Mg2Al2S5 (P-3m1) / hybrid DFT (HSE06) / ΔH_f: -1.38 eV per atom
Cu6Mn9O20 (C2/m) / r2SCAN+U / ΔH_f: -1.57 eV per atom
Zr4Al2S (C2/m) / DFT (r2SCAN) / ΔH_f: -0.83 eV per atom
orthorhombic Cu6LaCa2 (Imma) / DFT (r2SCAN) / ΔH_f: -0.11 eV per atom
In2SnSe4 (Pnma) / r2SCAN+rVV10 / ΔH_f: -0.60 eV per atom
Ti4AlC2 (Cmcm) / DFT (r2SCAN) / ΔH_f: -0.71 eV per atom
tetragonal Nb4Sr3Li2O13 (I4/mmm) / r2SCAN+rVV10 / ΔH_f: -3.06 eV per atom
monoclinic V4BaO9 (P2/c) / r2SCANh / ΔH_f: -2.88 eV per atom
Nd2GeBr2 (P-3m1) / HSE06+D3 / ΔH_f: -1.65 eV per atom
trigonal Ga2Mg2Te5 (P-3m1) / hybrid DFT (HSE06) / ΔH_f: -0.67 eV per atom
SnS2 (P42/nmc) / r2SCAN+rVV10 / ΔH_f: -0.41 eV per atom [experiment: SnS2 (P-3m1): formation enthalpy -167.4 kJ/mol (298 K)]
rhombohedral AlMgAsSe (R3m) / DFT (r2SCAN) / ΔH_f: -0.99 eV per atom
Y5Mo2O12 (C2) / r2SCAN+U / ΔH_f: -3.35 eV per atom
Magnéli phase V5O9 (P-1) / DFT (r2SCAN) / ΔH_f: -2.67 eV per atom [experiment: formation enthalpy -3393 kJ/mol (powder, 298.15 K, combustion calorimetry)]
orthorhombic Ga3Rh4Tb2 (Cmce) / DFT (r2SCAN) / ΔH_f: -0.92 eV per atom
rhombohedral ScSb3Te6 (R-3m) / HSE06+D3 / ΔH_f: -0.45 eV per atom
MgCdZn2O4 (I-42m) / hybrid DFT (HSE06) / ΔH_f: -1.68 eV per atom
Ac2PtSe (R-3m) / r2SCAN+rVV10 / ΔH_f: -1.70 eV per atom
monoclinic BiSrO3 (P21/c) / DFT (r2SCAN) / ΔH_f: -2.00 eV per atom
hexagonal AlMn3Nb2 (P63/mmc) / r2SCAN+rVV10 / ΔH_f: -0.20 eV per atom
tetragonal GaNdBaO4 (I4mm) / DFT (r2SCAN) / ΔH_f: -2.87 eV per atom
rhombohedral ZrGeO3 (R-3) / HSE06+D3 / ΔH_f: -2.42 eV per atom
trigonal SbTe (P-3m1) / vdW-DF-cx / ΔH_f: -0.09 eV per atom
orthorhombic RhCaAs2 (Cmcm) / r2SCAN+rVV10 / ΔH_f: -0.86 eV per atom